- F2 Na4 Se2 Sr1 (P4/mmm): r2SCAN+D3(BJ) calculated band gap 1.7 eV
- Al2 C1 Mo4 O1 (P-3m1): SCAN (remark: doubtful: it includes the strain energy of another functional's geometry) formation energy -0.3 eV per atom
- hafnium silicide HfSi2 (P6/mmm): r2SCAN meta-GGA density of states within about 0.2 eV of the Fermi level 0.492 states/eV per atom, mean Fermi velocity 7.849 10⁵ m/s, energy relative to the Fddd structure 355.0 meV/atom
- CoNiAl2 intermetallic (P4/mmm), under biaxial strain of +3% in the (001) plane: DFT-LDA (remark: doubtful: the smearing may have much effect on the result) net magnetic moment 0.0 μB per atom
- ZrMo2 Laves phase: PET-OMat-S (machine-learned potential) formation energy -0.1 eV per atom [experiment: formation enthalpy -17.4 kJ/mol, or -0.06011 eV/atom (powder, high-temperature direct synthesis calorimetry)]
- Al1 Cu1 O12 Sb4 (P2/m): HSE06 hybrid DFT calculated band gap 0.0 eV
- SnSSe, sheet: DFT (PBEsol) (remark: doubtful) electron affinity 5.4 eV
- barium bismuth tantalum oxide Ba2BiTaO6 (Pmm2): DFT-LDA (remark: doubtful: it includes the strain energy of another functional's geometry) formation energy -2.7 eV per atom
- Bi6 Se1 Te5 (P3m1), -3% biaxial strain parallel to (0001), zero out-of-plane strain: DFT-LDA (remark: doubtful: it includes the strain energy of another functional's geometry) energy relative to the unstrained cell 8.280 meV/atom
- ordered Zr0.25Ti0.75Si (Pmmm): PET-OMAD-S (machine-learned potential) shear modulus (Hill average) 41.14 GPa, Young's modulus (Hill average) 111.3 GPa
- ordered Sn0.25Ge0.125Si0.625 (Cmm2): PET-OMat-S (machine-learned potential) elastic Debye temperature 371.9 K
- Co6Cu intermetallic (R-3m): DFT-LDA net magnetic moment 1.3 μB per atom
- barium strontium titanium oxide BaSr2Ti3O9 (P-3m1): rigid-ion Morse (force field) shear modulus (Hill average) 92.46 GPa, Young's modulus (Hill average) 234.0 GPa, elastic constant C11 313.5 GPa, elastic constant C12 104.8 GPa, elastic constant C13 81.66 GPa, elastic constant C33 334.9 GPa
- WNb2C3 (P-3m1), +2% biaxial strain in the (0001) plane: DFT (PBE) density of states within about 0.2 eV of the Fermi level 0.418 states/eV per atom, energy relative to the unstrained cell 15.24 meV/atom, mean in-plane stress, positive in tension 11.11 GPa
- ordered W0.5Mo0.5 (Ama2), under biaxial strain of -0.8% in the (010) plane: optB88-vdW calculated band gap 0.0 eV
- RuPt5GeSi5 (Pm): PET-OMat-S (machine-learned potential) (remark: without LO-TO splitting) highest zone-center phonon frequency 394 cm⁻¹
- C1 N3 Ti4 (C2/m), under biaxial strain of -1% in the (010) plane: DFT (PBEsol) density of states within about 0.2 eV of the Fermi level 0.367 states/eV per atom
- tin zinc selenide SnZnSe2 (P4/mmm), lattice parameters set to SnZnTe2 values: DFT-LDA calculated band gap 0.0 eV
- ordered In0.75Ga0.25Se, 2D sheet, strained +4% along both in-plane axes: DFT (PBEsol) ionization potential 5.8 eV
- Mn3Fe3Sn2 intermetallic (P-6m2), under biaxial strain of +1% in the (0001) plane: DFT (PBEsol) net magnetic moment 1.4 μB per atom
- O4 Si1 Zr1 (F-43m), lattice parameters set to TiSiO4 values: DFT (PBEsol) (remark: without LO-TO splitting) highest zone-center phonon frequency 1256 cm⁻¹ [experiment: unstrained O4 Si1 Zr1 (zircon, tetragonal, I41/amd): highest zone-centre phonon 1008 cm⁻¹ (Raman spectroscopy)]
- rock-salt TiC: LAK density of states within about 0.2 eV of the Fermi level 0.120 states/eV per atom, shear modulus (Hill average) 196.6 GPa, Young's modulus (Hill average) 472.2 GPa, elastic constant C11 541.7 GPa, elastic constant C12 123.9 GPa, elastic constant C44 188.8 GPa [experiment: shear modulus 186 GPa (single crystal, 298 K), Young's modulus 451 GPa (fcc), C11 524.5 GPa (single crystal, 298 K), C12 113 GPa, C44 178.8 GPa]
- lanthanum yttrium tantalum oxide LaYTa2O8 (P2), under biaxial strain of +0.8% in the (001) plane: DFT (PBE) lattice constant a 5.283 Å, lattice constant b 5.716 Å, lattice constant c 5.396 Å, density 7.361 g/cm³, mean distance to the nearest neighbour 2.008 Å, shortest distance from Ta to its first shell of neighbours 1.888 Å
- silver gallium sulfide AgGaS2 (R3m): PW91 calculated band gap 0.5 eV [experiment: AgGaS2 (I-42d): band gap 2.6 eV]